Computed values

Formula  Space group  System  Method  Remark  Result  observed
double perovskite IrFeSr2O6  C2/m  -  HSE06 hybrid DFT  -  theoretical band gap E_g 0.93 eV  -
Pt3FeH  Pm-3m  -  r2SCAN meta-GGA  -  maximum local magnetic moment 3.65 Bohr magnetons; magnetization 0.00 T; magnitude of the spin polarisation of the Fermi-level density of states 0.0 %; lowest energy among non-FM spin configurations, referenced to FM -89 meV per magnetic atom  -
Zr2Sc2Li3S8  P-3m1  -  r2SCAN meta-GGA  -  theoretical band gap E_g 0.00 eV  -
V8MgO9  C2/m  -  r2SCAN meta-GGA  -  maximum local magnetic moment 2.10 Bohr magnetons; magnetization 0.00 T; lowest energy among non-FM spin configurations, referenced to FM -406 meV per magnetic atom  -
Zr2AsF2  P-3m1  -  r2SCAN+rVV10  -  crystal density 6.16 g/cm³; energy relative to the most stable decomposition products 327 meV per atom; cohesive energy (E_coh) 5.69 eV per atom; total density of states (TDOS) at E_F 0.27 per eV per atom  -
Sc2AuF8  C2/m  -  r2SCAN+rVV10  -  average volume per atom 17.4 Å³/atom  -
YbKSi2O6  C2/c  -  the free ion's multiplets  -  μ_eff (free f ion, 300 K) 4.5 Bohr magnetons  -
CaB2O4  P63  -  r2SCAN meta-GGA  -  magnetic moment 0.00 Bohr magnetons per atom  -
ULuF6  P21/m  -  r2SCAN meta-GGA  the magnetic order is undecided  magnetic moment 0.38 Bohr magnetons per atom  -
MnSO3  R-3  -  r2SCAN+U  -  maximum local magnetic moment 4.26 Bohr magnetons; magnetization 0.00 T; lowest energy among non-FM spin configurations, referenced to FM -12 meV per magnetic atom  -
Al4Ni2Co  P4/mmm  -  r2SCAN meta-GGA  -  average volume per atom 13.1 Å³/atom  -
Cu3SbS3  R3c  -  r2SCAN meta-GGA  -  crystal density 5.07 g/cm³; cohesive energy (E_coh) 3.55 eV per atom  Cu3SbS3 (skinnerite, P21/c): density = 5.1 g/cm³ (calculated from X-ray cell)
Mn2Sr2As2O  P-4m2  -  r2SCAN meta-GGA  -  crystal density 4.96 g/cm³; energy relative to the most stable decomposition products 71 meV per atom; cohesive energy (E_coh) 4.10 eV per atom  -
PdNa2Te2  C2/m  -  r2SCAN meta-GGA  -  magnetic moment 0.00 Bohr magnetons per atom  -
ErCl3  C2/m  -  vdW-DF3-opt2  -  average volume per atom 28.8 Å³/atom  -
CoBa2O3  P-1  -  r2SCAN+U  -  average volume per atom 17.4 Å³/atom  -
CsIO4  P4/nbm  -  r2SCAN meta-GGA  -  average volume per atom 22.4 Å³/atom  CsIO4 (Pnma): volume = 21.20 Å³/atom (diffraction)
VCrNiO6  Cm  -  r2SCAN+U  -  crystal density 3.84 g/cm³; energy relative to the most stable decomposition products 70 meV per atom  -
BiMn2Sr2As3  Imm2  -  r2SCAN meta-GGA  -  maximum local magnetic moment 3.98 Bohr magnetons; magnetization 0.00 T; lowest energy among non-FM spin configurations, referenced to FM -415 meV per magnetic atom  -
CsMoF4  P1  -  r2SCAN meta-GGA  -  theoretical min. direct gap 2.56 eV  -
Co2Si5O12  I-4  -  r2SCAN+U  -  ΔH_f -2.67 eV per atom  -
Sn2CdNi5Li2  R3m  -  r2SCAN meta-GGA  -  ΔH_f -0.12 eV per atom  -
K2NiMo2O8  Cmce  -  r2SCAN+U  -  average volume per atom 16.9 Å³/atom  volume = 16.80 Å³/atom (diffraction)
A15 V3Sn  Pm-3n  no spin  r2SCAN meta-GGA  -  bulk modulus B_0 175 GPa  -